* TiMo3Se4Te4 [P3m1, #156]: PBE+D3(BJ) lattice parameter a 3.408 Å, length of lattice vector c 26.30 Å, density 7.294 g cm⁻³, average nearest-neighbour interatomic distance 2.612 Å, shortest Se–neighbor distance in the first coordination shell 2.509 Å, maximum first-shell bond length around selenium 2.556 Å
* paramelaconite (Cu4O3), +3.6% biaxial strain in the (001) plane: LDA lattice parameter a 5.937 Å, length of lattice vector c 9.334 Å, density 6.101 g cm⁻³, average nearest-neighbour interatomic distance 1.842 Å, shortest O–neighbor distance in the first coordination shell 1.807 Å, maximum first-shell bond length around oxygen 1.975 Å [measured: unstrained Cu4O3 (I41/amd): a = 5.837, c = 9.932 Å; unstrained Cu4O3 (paramelaconite, tetragonal, I41/amd): density = 6.04 g/cm³]
* TiSn3S2Se6 [P3m1, #156], at 1.5 GPa: PBE+D3(BJ) lattice parameter a 3.707 Å, length of lattice vector c 23.01 Å, density 5.712 g cm⁻³, average nearest-neighbour interatomic distance 2.628 Å, shortest Sn–neighbor distance in the first coordination shell 2.594 Å, maximum first-shell bond length around tin 2.691 Å
* BiNbSe2Te2 [P-6m2, #187]: PBE+D3(BJ) lattice parameter a 3.511 Å, length of lattice vector c 14.07 Å, density 7.907 g cm⁻³, average nearest-neighbour interatomic distance 2.894 Å
* Y5Ni2Bi [I4/mcm, #140], -2.4% biaxial strain in the (001) plane: GGA-PBEsol lattice parameter a 7.417 Å, length of lattice vector c 13.90 Å, density 6.695 g cm⁻³, average nearest-neighbour interatomic distance 2.881 Å, shortest Ni–neighbor distance in the first coordination shell 2.757 Å, maximum first-shell bond length around nickel 2.902 Å
* CdSnO2 [P4/nmm, #129], at 1 GPa: r2SCAN+D3(BJ) lattice parameter a 3.997 Å, length of lattice vector c 7.774 Å, density 7.034 g cm⁻³, average nearest-neighbour interatomic distance 2.221 Å, shortest Cd–neighbor distance in the first coordination shell 2.205 Å, maximum first-shell bond length around cadmium 2.205 Å
* YScIn2Al2N6 [P3m1, #156], +1% uniaxial strain along [0001]: GGA-PBEsol lattice parameter a 3.171 Å, length of lattice vector c 15.56 Å, density 6.149 g cm⁻³, average nearest-neighbour interatomic distance 2.207 Å, shortest Y–neighbor distance in the first coordination shell 2.326 Å, maximum first-shell bond length around yttrium 2.334 Å
* MnZn [Pm-3m]: GGA-PBEsol lattice parameter a 2.941 Å, density 7.852 g cm⁻³, average nearest-neighbour interatomic distance 2.547 Å [measured: a = 3.07 Å (diffraction)]
* HfZrNi2Al2 [P-62m, #189]: GGA-PBEsol lattice parameter a 6.831 Å, length of lattice vector c 6.876 Å, density 7.907 g cm⁻³, average nearest-neighbour interatomic distance 2.553 Å
* LiAuO [Fddd, #70]: GGA-PBE lattice parameter a 7.573 Å, lattice constant b 8.597 Å, length of lattice vector c 9.811 Å, density 9.147 g cm⁻³, average nearest-neighbour interatomic distance 2.010 Å, shortest Au–neighbor distance in the first coordination shell 2.098 Å
* YInTe2Cl2, sheet: GGA-PBE lattice parameter a 7.910 Å, lattice constant b 8.079 Å, average nearest-neighbour interatomic distance 2.683 Å, thickness d from the bottommost to the topmost atom 3.536 Å, shortest Y–neighbor distance in the first coordination shell 2.663 Å, maximum first-shell bond length around yttrium 3.170 Å
* WMoSTe3 [P3m1]: rev-vdW-DF2 lattice parameter a 3.436 Å, length of lattice vector c 13.67 Å, density 8.255 g cm⁻³, average nearest-neighbour interatomic distance 2.633 Å, shortest S–neighbor distance in the first coordination shell 2.461 Å, maximum first-shell bond length around sulfur 2.461 Å
* Eu4SrBr10 [R-3m, #166]: PBE+U lattice parameter a 5.257 Å, length of lattice vector c 64.44 Å
* WTiO4 [P21/c, #14], +1% uniaxial strain along [100]: GGA-PBE lattice parameter a 5.663 Å, lattice constant b 4.774 Å, length of lattice vector c 5.646 Å, density 7.320 g cm⁻³, average nearest-neighbour interatomic distance 1.992 Å, shortest Ti–neighbor distance in the first coordination shell 2.019 Å
* SnZnO2 [Pm, #6]: GGA-PBE lattice parameter a 4.940 Å, lattice constant b 3.501 Å, length of lattice vector c 11.19 Å, density 5.566 g cm⁻³, average nearest-neighbour interatomic distance 2.082 Å, conventional-cell β 91.31 degrees
* Fe2Rh3In [P-3m1, #164], +0.5% biaxial strain in the (11-20) plane: GGA-PBEsol lattice parameter a 4.298 Å, length of lattice vector c 5.349 Å, density 10.44 g cm⁻³, average nearest-neighbour interatomic distance 2.580 Å, shortest Rh–neighbor distance in the first coordination shell 2.547 Å, maximum first-shell bond length around rhodium 3.218 Å
* Ti3NbO8 [P2/m, #10], +1.5% biaxial strain in the (100) plane: GGA-PBE lattice parameter a 4.623 Å, lattice constant b 3.027 Å, length of lattice vector c 9.560 Å, density 4.524 g cm⁻³, average nearest-neighbour interatomic distance 1.987 Å, shortest O–neighbor distance in the first coordination shell 1.957 Å
* TaMoCuAl5 [P4/mmm, #123], -3% biaxial strain in the (001) plane: r²SCAN lattice parameter a 3.673 Å, length of lattice vector c 8.472 Å, density 6.908 g cm⁻³, average nearest-neighbour interatomic distance 2.597 Å, shortest Ta–neighbor distance in the first coordination shell 2.597 Å, maximum first-shell bond length around tantalum 2.895 Å
* KLi2BN2 [I4/mmm, #139], +1.5% biaxial strain in the (110) plane: LDA lattice parameter a 3.847 Å, length of lattice vector c 9.128 Å, density 2.257 g cm⁻³, average nearest-neighbour interatomic distance 1.832 Å, shortest N–neighbor distance in the first coordination shell 1.339 Å, maximum first-shell bond length around nitrogen 1.339 Å
* Fe2Pt3Ni3 [P4mm, #99]: GGA-PBEsol lattice parameter a 3.748 Å, length of lattice vector c 7.161 Å, density 14.41 g cm⁻³, average nearest-neighbour interatomic distance 2.518 Å
* MoRe [Cmm2, #35]: GGA-PBE lattice parameter a 3.136 Å, lattice constant b 4.425 Å, length of lattice vector c 13.32 Å, density 15.21 g cm⁻³, average nearest-neighbour interatomic distance 2.708 Å, shortest Mo–neighbor distance in the first coordination shell 2.712 Å
* BiAlO3 [R-3c, #167], at 2.5 GPa: GGA-PBEsol lattice parameter a 5.338 Å, length of lattice vector c 12.87 Å, density 8.909 g cm⁻³, average nearest-neighbour interatomic distance 1.995 Å, avg. NN distance at the Bi site (3 neighbors) 2.366 Å [measured: BiAlO3 (perovskite, R3c) at ambient pressure: density = 8.201 g/cm³ (from unit-cell volume)]
* Cd2Hg3Se2Te3 [Imm2, #44]: GGA-PBEsol lattice parameter a 4.509 Å, lattice constant b 4.509 Å, length of lattice vector c 31.55 Å, density 7.080 g cm⁻³, average nearest-neighbour interatomic distance 2.726 Å, shortest Se–neighbor distance in the first coordination shell 2.666 Å
* CdI2-type PtSe2, -1% uniaxial strain along [1-100]: PBE+D3(BJ) lattice parameter a 3.748 Å, length of lattice vector c 4.829 Å, density 9.915 g cm⁻³, average nearest-neighbour interatomic distance 2.519 Å, shortest Pt–neighbor distance in the first coordination shell 2.519 Å, maximum first-shell bond length around platinum 2.526 Å [measured: unstrained PtSe2 (CdI2 type, P-3m1): a = 3.732, c = 5.072 Å; unstrained PtSe2 (P-3m1): density = 9.53 g/cm³]
* Ti2CoNi3Si6 [Amm2]: GGA-PBEsol lattice parameter a 3.833 Å, lattice constant b 11.05 Å, length of lattice vector c 7.698 Å, density 5.087 g cm⁻³, average nearest-neighbour interatomic distance 2.336 Å, shortest Ni–neighbor distance in the first coordination shell 2.332 Å
* CsFeSe2 [Immm, #71], spins ferromagnetic: GGA-PBE lattice parameter a 5.621 Å, lattice constant b 7.358 Å, length of lattice vector c 12.78 Å, density 4.355 g cm⁻³, average nearest-neighbour interatomic distance 2.663 Å
* TaNbP2 [Pmm2, #25], -1% biaxial strain in the (001) plane: GGA-PBEsol lattice parameter a 3.283 Å, lattice constant b 3.283 Å, length of lattice vector c 11.40 Å, density 9.076 g cm⁻³, average nearest-neighbour interatomic distance 2.508 Å, shortest P–neighbor distance in the first coordination shell 2.507 Å
* Mo2SSe3, 2D sheet, -1% uniaxial strain in its plane, at right angles to a shortest lattice vector: GGA-PBEsol lattice parameter a 3.242 Å, lattice constant b 5.542 Å, average nearest-neighbour interatomic distance 2.447 Å, thickness d from the bottommost to the topmost atom 3.387 Å, shortest Se–neighbor distance in the first coordination shell 2.504 Å, maximum first-shell bond length around selenium 2.518 Å
* InCuH2O2 [C2, #5], at 4 GPa: GGA-PBEsol lattice parameter a 8.223 Å, lattice constant b 5.397 Å, length of lattice vector c 2.808 Å, density 5.659 g cm⁻³, average nearest-neighbour interatomic distance 1.365 Å, shortest H–neighbor distance in the first coordination shell 0.989 Å
* ZrSi5C3Ge3 [Pm], at 4 GPa: GGA-PBEsol lattice parameter a 7.437 Å, lattice constant b 2.984 Å, length of lattice vector c 8.295 Å, density 4.532 g cm⁻³, average nearest-neighbour interatomic distance 2.037 Å, shortest Ge–neighbor distance in the first coordination shell 2.362 Å
* MgCdGe2O4 [P4mm]: rev-vdW-DF2 lattice parameter a 3.101 Å, length of lattice vector c 10.70 Å, density 5.588 g cm⁻³, average nearest-neighbour interatomic distance 2.104 Å
* Sr3Hf2ZrO9 [P4/mmm, #123], +1.5% biaxial strain in the (001) plane: r²SCAN lattice parameter a 4.182 Å, length of lattice vector c 12.29 Å, density 6.608 g cm⁻³, average nearest-neighbour interatomic distance 2.237 Å, shortest Hf–neighbor distance in the first coordination shell 2.036 Å, maximum first-shell bond length around hafnium 2.091 Å